Cs<sub>2</sub>TiBr<sub>3</sub>I<sub>3</sub> (space group R3m)
functional: TPSS
atomic volume: 43.2 Å³/atom

ScTiN<sub>2</sub> (space group P-3m1)
functional: PW91
remark: doubtful: it includes the strain energy of another functional's geometry
ΔE relative to the P3m1 configuration: 12.23 meV per atom

CsKFe<sub>4</sub>As<sub>4</sub> (space group Cmmm)
functional: RPBE
net magnetic moment μ: 0.33 μB/atom

LaNiGa<sub>2</sub> (space group Cmmm), under 9 GPa
functional: DFT-PBEsol
D(E) averaged from about 0.2 eV below to about 0.2 eV above E<sub>F</sub>: 0.689 states/eV per atom

MnFeBr<sub>4</sub>, freestanding sheet, in-plane uniaxial ε = +4%, ⊥ shortest lattice translation
functional: RPBE
remark: doubtful: it includes the strain energy of another functional's geometry
strain-induced change in total energy: -9.193 meV per atom

B2 nickel monoaluminide
functional: EAM (force field)
atomic volume: 13.3 Å³/atom
experiment: volume 11.96 Å³/atom (diffraction)

Pb3HfTi2O9 (space group Cmmm)
functional: PBEsol0
calculated electronic band gap: 4.00 eV

InI3 (space group P21/c), +1.5% biaxial strain in the (001) plane
functional: HSE06@PBE
calculated electronic band gap: 3.06 eV
experiment: unstrained InI3 (P21/c): band gap 2.71 eV (powder, diffuse reflectance)